Calculated properties

When TiPtNiMg (space group F-43m) is calculated with LAK, the density of states within about 0.2 eV of the Fermi energy is 0.706 states/eV per atom and the average Fermi velocity is 3.970 10⁵ m/s. We ran MS0 on hexagonal Ir2Te (space group P6_3/mmc) (using the Pt2Te cell parameters) and found that its density of states within about 0.2 eV of the Fermi energy is 1.172 states/eV per atom. We ran GGA-PBEsol on Sm4SbSe3 (space group I4/mmm) (-2% biaxial strain in the (001) plane) and found that its density of states within about 0.2 eV of the Fermi energy is 4.715 states/eV per atom, its spin polarization near EF is 98.56 %, its maximum site-projected spin moment is 5.582 Bohr magnetons, its ΔE vs. the undeformed cell is 10.37 meV per atom and its average in-plane normal stress (+ tensile, − compressive) is -3.272 GPa. We ran r2SCAN+rVV10 on rhombohedral ordered VSe1.5Te0.5 (space group R3m) (using the Mo2Se3Te cell parameters) and found that its density of states within about 0.2 eV of the Fermi energy is 0.171 states/eV per atom, its spin polarization near EF is 2.16 % and its maximum site-projected spin moment is 1.151 Bohr magnetons. We ran BEEF-vdW on monoclinic NiAl2Se4 (space group C2/m) (remark: not the ground state; doubtful) and found that its density of states within about 0.2 eV of the Fermi energy is 0.519 states/eV per atom. We ran DFT-LDA on monoclinic Cu3Pd3In2SnSb (space group Pm) and found that its density of states within about 0.2 eV of the Fermi energy is 0.294 states/eV per atom. We ran TM on hexagonal KZrCl3 (space group P6_3/mmc) (using the KTiCl3 cell parameters) (remark: doubtful) and found that its density of states within about 0.2 eV of the Fermi energy is 0.427 states/eV per atom. We ran r²SCAN on B2 HfIr (space group Pm-3m) and found that its density of states within about 0.2 eV of the Fermi energy is 0.827 states/eV per atom and its average Fermi velocity is 6.178 10⁵ m/s. We ran GGA-PBEsol on orthorhombic ordered TaGa0.75Al0.25 (space group Pmm2) and found that its density of states within about 0.2 eV of the Fermi energy is 0.237 states/eV per atom. When Ir3Si (space group I4/mcm) (+4.5% biaxial strain in the (001) plane) is calculated with MS1, the density of states within about 0.2 eV of the Fermi energy is 0.785 states/eV per atom, the ΔE vs. the undeformed cell is 77.21 meV per atom and the average in-plane normal stress (+ tensile, − compressive) is 17.99 GPa. We ran OFR2 on cubic Ti2MoNi (space group Fm-3m) and found that its density of states within about 0.2 eV of the Fermi energy is 0.508 states/eV per atom and its average Fermi velocity is 3.408 10⁵ m/s. When tetragonal CaFe2Si2 (space group I4/mmm) (uniaxial strain ε = -1% along [001]) is calculated with PBEsol+SOC, the density of states within about 0.2 eV of the Fermi energy is 0.875 states/eV per atom, the maximum site-projected spin moment is 0.645 Bohr magnetons and the maximum absolute site-resolved orbital moment m_orb is 0.018 Bohr magnetons. When ZrCo5 (space group F-43m) is calculated with LDA (VWN), the density of states within about 0.2 eV of the Fermi energy is 1.421 states/eV per atom, the spin polarization near EF is -67.51 % and the maximum site-projected spin moment is 1.654 Bohr magnetons. When tetragonal UAsSe (space group P4/nmm) is calculated with PBEsol+SOC, the density of states within about 0.2 eV of the Fermi energy is 1.475 states/eV per atom, the maximum site-projected spin moment is 1.642 Bohr magnetons and the maximum absolute site-resolved orbital moment m_orb is 2.176 Bohr magnetons. Experiment gives it an ordered moment of 1.5 μB (ZrSiS type, for U). We ran r2SCAN-L on Ge6O (space group P-31m) (remark: doubtful) and found that its density of states within about 0.2 eV of the Fermi energy is 0.460 states/eV per atom. When monoclinic ordered NiGe0.5Si0.5 (space group P2_1) is calculated with vdW-DF (remark: doubtful: it relaxed to a cell whose proportions differ from the given one's by over 8%), the density of states within about 0.2 eV of the Fermi energy is 0.433 states/eV per atom. We ran GGA-PBEsol on FePdNi (space group Ama2) and found that its density of states within about 0.2 eV of the Fermi energy is 0.810 states/eV per atom, its spin polarization near EF is -65.29 %, its maximum site-projected spin moment is 2.890 Bohr magnetons and its total-energy difference E − E_Amm2 is 12.02 meV per atom. We ran r²SCAN on Nb2Zr2CN3 (space group R-3m) and found that its density of states within about 0.2 eV of the Fermi energy is 0.343 states/eV per atom. When trigonal HfZrTaS6 (space group P3m1) (under an applied pressure of 0.5 GPa) is calculated with GGA-PBEsol, the density of states within about 0.2 eV of the Fermi energy is 0.281 states/eV per atom. We ran DFT-LDA on trigonal In2AlAs2Sb (space group P-3m1) and found that its density of states within about 0.2 eV of the Fermi energy is 0.480 states/eV per atom. We ran r2SCAN+rVV10 on orthorhombic manganese ditelluride (space group Cmce) (-0.8% isotropic strain within the (001) plane) and found that its density of states within about 0.2 eV of the Fermi energy is 0.431 states/eV per atom, its spin polarization near EF is 63.14 %, its maximum site-projected spin moment is 3.644 Bohr magnetons, its ΔE vs. the undeformed cell is 0.863 meV per atom and its average in-plane normal stress (+ tensile, − compressive) is -0.528 GPa. When unstrained MnTe2 (Pa-3) is measured, the ordered moment is 4.28 μB (for Mn, 4 K, neutron diffraction). When orthorhombic SrPd2AsP3 (space group Imm2) is calculated with GGA-PBEsol, the density of states within about 0.2 eV of the Fermi energy is 0.197 states/eV per atom. When LaZrAs2 (space group R-3m) is calculated with r²SCAN, the density of states within about 0.2 eV of the Fermi energy is 0.432 states/eV per atom and the average Fermi velocity is 5.635 10⁵ m/s. When Hf4Zr2CoBi2 (space group Amm2) is calculated with SCAN+rVV10, the density of states within about 0.2 eV of the Fermi energy is 0.645 states/eV per atom.